Calculated properties

With PBE+D3(BJ), we obtain for hexagonal gallium monosulfide [No. 186] a theoretical band gap of 1.52 eV. When GaS (β) is measured, the band gap is 2.5 eV (indirect).
Calculations on tetragonal Li2ClF [No. 123] with PBEsol+D3 yield a theoretical band gap of 6.59 eV.
With DFT (PBEsol), we obtain for the (001) surface of rock-salt InN [Fm-3m] (4.7 Å film) a theoretical band gap of 0.00 eV. Measurements on bulk InN (P63mc) find a band gap of 0.7 eV (photoluminescence).
With DFT (PBEsol), we obtain for the (11-20) surface of YAuGe [P63mc] (8.8 Å film) a theoretical band gap of 0.00 eV. In experiments on bulk YAuGe (P63mc), the band gap is 0 eV (a metal, no gap).
Calculations on tetragonal KLiZnS2 [No. 119] with PBE0@PBE yield a theoretical band gap of 4.44 eV.
With r2SCAN+D3(BJ), we obtain for a 2D slab of triclinic Hf4TiSnS12 [No. 2] (1 layer) a theoretical band gap of 0.86 eV.
With rSCAN, we obtain for tetragonal Ca4Bi2O [No. 139] a theoretical band gap of 1.11 eV.
With revPBE, we obtain for a 2D slab of rhombohedral TaSTe [No. 160] (1 layer) a theoretical band gap of 0.00 eV.
Calculations on cubic PdSeS [No. 198] with optB86b-vdW yield a theoretical band gap of 0.00 eV. Experiment gives PdSeS (PdS2 type) a band gap of 0.65 eV.
Calculations on a (0001)-oriented film of lithium metaniobate (about 9 Å thick, with H for the outermost Li) with r2SCAN+rVV10 yield a theoretical band gap of 3.86 eV.
Calculations on B27 iron monoboride(001) surface (5.9 Å film) with DFT (PBEsol) yield a theoretical band gap of 0.00 eV. As measured, bulk FeB (Pnma) has a band gap of 0 eV (a metal, no gap).
Calculations on trigonal CSi3(11-20) surface [No. 156] (8.5 Å film) with DFT-LDA yield a theoretical band gap of 0.00 eV.
Calculations on 3R-tungsten(IV) sulfide [No. 160] with DFT-LDA yield a theoretical band gap of 1.00 eV. Experimentally, it has an optical gap of 2.07 eV (3R).
Calculations on cubic SrTiO3 [Pm-3m] with GW (G0W0 from PBE) yield a theoretical band gap of 3.49 eV. When SrTiO3 (Pm-3m) is measured, the band gap is 3.2 eV (298 K).
Calculations on a 2D slab of rhombohedral Sb2SeTe2 [No. 160] (1 layer) with PBE+D3(BJ) yield a theoretical band gap of 0.86 eV. Measurements on bulk Sb2SeTe2 (alloy, R-3m) find a band gap of 0.42 eV (98 K, FTIR).
With WC, we obtain for orthorhombic W2MoSi6(001) surface [No. 21] (19.8 Å film) a theoretical band gap of 0.00 eV.
With HSE06@PBE, we obtain for orthorhombic Na3AlGeSe(010) surface [No. 46] (20.6 Å film) a theoretical band gap of 0.95 eV.
With HSE06@PBE, we obtain for the (11-20) surface of Pb2STe [P3m1] (4.3 Å film) a theoretical band gap of 1.63 eV.
Calculations on cubic ordered Al0.25In0.75N [No. 215] with HSEsol yield a theoretical band gap of 1.50 eV.
With r2SCAN meta-GGA, we obtain for the (10-11) surface of CaZn2Sb2 [P-3m1] (13.8 Å film) a theoretical band gap of 0.62 eV. In the lab, bulk CaZn2Sb2 (P-3m1) shows a band gap of 0.26 eV (polycrystal, thermal gap from the Seebeck maximum).
With HSE06@PBE, we obtain for monoclinic ordered InSe0.75S0.25 [No. 12] a theoretical band gap of 1.18 eV.
Calculations on a sheet of As2Se3 [P21/c] (2 layers) with PBE+D3(BJ) yield a theoretical band gap of 1.11 eV. In experiments on bulk As2Se3 (P21/c), the band gap is 1.8 eV.
Calculations on trigonal BaAlSiH(11-20) surface [No. 156] (10.8 Å film) with HSE03 yield a theoretical band gap of 0.80 eV.
Calculations on c-boron nitride with HSE06 hybrid DFT yield a theoretical band gap of 5.79 eV. In the lab, it shows a band gap of 6.4 eV (zincblende, 300 K).
Calculations on the (101) surface of tetragonal InTe [I4/mcm] (11.1 Å film) with DFT-LDA yield a theoretical band gap of 0.41 eV. In experiments on bulk InTe (I4/mcm), the band gap is 0.22 eV (polycrystal, optical absorption).
With HSE06@PBE, we obtain for the (010) surface of CsGeBr2Cl [Cm] (4.0 Å film) a theoretical band gap of 4.34 eV.
Calculations on the (100) surface of In2GaN3 [Cmc21] (10.4 Å film) with DFT (PBE) yield a theoretical band gap of 0.50 eV.
With HSE06@PBE, we obtain for the (100) surface of In2AlAs3 [I-4m2] (4.2 Å film) a theoretical band gap of 2.23 eV.
With HSE06@PBE, we obtain for CuAu-ordered Ga0.5Al0.5As a theoretical band gap of 1.56 eV.
With r2SCAN0, we obtain for B3 magnesium monoxide a theoretical band gap of 6.40 eV. Experiment gives MgO (Fm-3m) a band gap of 7.8 eV.
With HSE06@PBE, we obtain for scheelite hafnium germanate(001) surface (7.9 Å film) a theoretical band gap of 5.18 eV.
With PBE+D3(BJ), we obtain for a 2D slab of monoclinic ordered W0.5Mo0.5Se2 [No. 12] (1 layer) a theoretical band gap of 1.52 eV. As measured, W0.5Mo0.5Se2 (monolayer, P63/mmc) has an optical gap of 1.65 eV (monolayer, 12 K, photoluminescence).